1. Rh4Co2Al3Pt3 [Cmmm], 1 + 1 superlattice: TASK net magnetic moment μ 0.4 Bohr magnetons per atom
2. Zr2FeZn [P4/mmm]: DFT (r2SCAN) net magnetic moment μ 0.1 Bohr magnetons per atom
3. Ca4Co3Ir3Pb2 [R-3m, no. 166], SL with (m, n) = (1, 1): BEEF-vdW net magnetic moment μ 0.3 Bohr magnetons per atom
4. VSnO4 [Cmmm, no. 65], SL with (m, n) = (1, 1): WC net magnetic moment μ 0.2 Bohr magnetons per atom
5. MnCoFe2 [P4/mmm, no. 123], SL with (m, n) = (2, 2): DFT-PBEsol net magnetic moment μ 1.9 Bohr magnetons per atom
6. Hf4MnFe3 [P4/mmm, no. 123]: BLYP net magnetic moment μ 0.0 Bohr magnetons per atom
7. Mn2FeIr2CoAl2 [P-4m2, no. 115]: DFT (LDA) net magnetic moment μ 0.9 Bohr magnetons per atom
8. CrFeIr6 [P4/mmm], 1 + 1 superlattice: DFT (LDA) net magnetic moment μ 0.3 Bohr magnetons per atom
9. PtPdNiAl [Pmmm]: OFR2 net magnetic moment μ 0.2 Bohr magnetons per atom
10. MnFeB [P4/mbm], 1 + 1 superlattice: DFT-PBEsol net magnetic moment μ 0.5 Bohr magnetons per atom
11. CrFeCoRu [I-4m2], 1 + 1 superlattice: DFT-PBEsol (remark: doubtful) net magnetic moment μ 0.1 Bohr magnetons per atom
12. Co2NiPtCu6 [Pm]: hybrid DFT (HSE06) net magnetic moment μ 0.5 Bohr magnetons per atom
13. BaSrFeRuO6 [F-43m, no. 216], SL with (m, n) = (1, 1): PBEsol+U (remark: not the ground state) net magnetic moment μ 0.7 Bohr magnetons per atom
14. ErHCl, freestanding sheet: r²SCAN+D3(BJ) net magnetic moment μ 0.9 Bohr magnetons per atom
15. Sc2Os3Co [R-3m, no. 166]: BEEF-vdW net magnetic moment μ 0.1 Bohr magnetons per atom
16. Mn2Rh2Co2AlGa [P-4m2, no. 115], SL with (m, n) = (1, 1): DFT (LDA) net magnetic moment μ 1.0 Bohr magnetons per atom
17. NbMoIr2Co4 [C2, no. 5], SL with (m, n) = (2, 2): BEEF-vdW net magnetic moment μ 0.3 Bohr magnetons per atom
18. CoNi [P4/nmm, no. 129], SL with (m, n) = (4, 4): DFT-PBEsol net magnetic moment μ 1.1 Bohr magnetons per atom; vs lab value: CoNi (alloy, Fm-3m): saturation moment per atom = 1.235 μB (magnetic induction)
19. Nd2O3 [P-3m1]: DFT-PBEsol net magnetic moment μ 1.2 Bohr magnetons per atom
20. Ti4CrWGa4 [P4/m, no. 83]: BLYP net magnetic moment μ 0.2 Bohr magnetons per atom
21. Mn2Cu5Ni5 [Pmm2, no. 25], SL with (m, n) = (1, 1): DFT (LDA) (remark: not the ground state) net magnetic moment μ 0.7 Bohr magnetons per atom
22. NiPtAuZn [P4/mmm, no. 123], SL with (m, n) = (1, 1): DFT-PBEsol net magnetic moment μ 0.1 Bohr magnetons per atom
23. TiNbCu4Al2 [P4/mmm, no. 123], SL with (m, n) = (2, 2): DFT (r2SCAN) net magnetic moment μ 0.2 Bohr magnetons per atom
24. MoWIr2Co4 [Cm, no. 8], SL with (m, n) = (2, 2): DFT (r2SCAN) net magnetic moment μ 0.5 Bohr magnetons per atom
25. Mn2Ga2Se5, sheet, two layers, turned 180°, Se over a deeper Se: DFT (LDA) net magnetic moment μ 1.0 Bohr magnetons per atom
26. Sc6Ru4FeCo [P4/mmm], 2 + 2 superlattice: DFT-PBEsol net magnetic moment μ 0.1 Bohr magnetons per atom
27. Ti4Fe2IrRh [P4/mmm], 1 + 1 superlattice: WC net magnetic moment μ 0.2 Bohr magnetons per atom
28. TiNi2Pt2 [P2/m, no. 10], SL with (m, n) = (1, 1): DFT-PBEsol net magnetic moment μ 0.1 Bohr magnetons per atom
29. Ta4MoWFe2 [P4/mmm], 2 + 2 superlattice: DFT-PBEsol (remark: doubtful: differences from other cells or methods may come from unequal k-meshes, smearings or other settings) net magnetic moment μ 0.2 Bohr magnetons per atom
30. YCo2Ge [Cmcm]: DFT-PBEsol net magnetic moment μ 0.1 Bohr magnetons per atom
31. MnCoFe2Al8 [P4/mmm, no. 123], SL with (m, n) = (1, 1): r²SCAN+SOC net magnetic moment μ 0.2 Bohr magnetons per atom
32. Pu2Ir3Rh3B4 [P6/mmm, no. 191], SL with (m, n) = (2, 2): PBEsol+SOC (remark: doubtful: differences from other cells or methods may come from unequal k-meshes, smearings or other settings) net magnetic moment μ 0.8 Bohr magnetons per atom